Calculated properties

Q: What does DFT-LDA give for HGaO2 (Pmn21, no. 31) (fixed HInO2 cell)?
A: The calculated minimum direct band gap is 1.421 eV.
In experiments on HGaO2 (α, orthorhombic, Pnma), the optical gap is 5.27 eV (direct allowed, sol-gel film on quartz annealed at 300 C, UV-VIS absorption).

Q: What does HSE06 hybrid DFT give for h-BN (-1.5% axial strain in the [1-100] direction)?
A: The calculated minimum direct band gap is 4.874 eV.
When BN (hexagonal (h-BN), P63/mmc) is measured, the smallest direct gap is 6.45 eV (film, doped, 300 K, photocurrent excitation spectroscopy).

Task: estimate the GFN1-xTB (tight binding) result for Ge5Si9 (R3m, no. 160) (biaxial ε∥ = -1.5%, (10-10) plane).
Answer: calculated minimum direct band gap 0.807 eV

Task: estimate the PW91 result for AuAlZr2O6 (Pmm2, no. 25) (at 5 GPa).
Answer: calculated minimum direct band gap 1.052 eV

Task: estimate the GLLB-SC result for W2Mo2S3Se5 (P3m1).
Answer: calculated minimum direct band gap 1.161 eV

Q: What does DFT (PBE) give for LaAlO3 (P63/mmc, no. 194)?
A: The calculated minimum direct band gap is 3.337 eV.
Measurements on LaAlO3 (perovskite, R-3c) find a band gap of 5.6 eV.

Task: estimate the GW (G0W0@PBE) result for NaLaZr2O6 (Amm2, no. 38).
Answer: calculated minimum direct band gap 5.464 eV

Q: What does HSE06@PBE give for Li2BiNbO6 (R-3) (+0.5% biaxial strain in the (0001) plane)?
A: The calculated minimum direct band gap is 2.928 eV.

Q: What does HSE06@PBE give for In2Ga2SSe3 (P3m1) (-1.2% biaxial strain in the (0001) plane)?
A: The calculated minimum direct band gap is 1.494 eV.

Q: What does PBE0 give for SiO2 (P6222)?
A: The calculated minimum direct band gap is 8.200 eV.
Experimentally, SiO2 (P42/mnm) has an optical gap of 8.75 eV (single crystal, 290 K, optical absorption threshold).

Q: What does DFT (PBEsol) give for ZrTiO4 (P-4m2, no. 115)?
A: The calculated minimum direct band gap is 2.414 eV.
When ZrTiO4 (alloy, Pbcn) is measured, the band gap is 3.65 eV (diffuse reflectance at room temperature).

Task: estimate the GW (G0W0@PBE) result for 2H-WSe2 (biaxial ε∥ = -0.75%, (0001) plane).
Answer: calculated minimum direct band gap 2.064 eV
In the lab, unstrained WSe2 (2H, P63/mmc) shows a smallest direct gap of 1.71 eV (77 K, A exciton transition energy, exciton binding not added).